When Cs2Sr2W3O12 (space group No. 198) (spin-paired calculation) is calculated with r2SCAN, the volume is 22.5 Å³/atom. When β-calcium chromite is calculated with r2SCAN+U, the volume is 10.2 Å³/atom. In experiments on it, the volume is 10.23 Å³/atom (diffraction).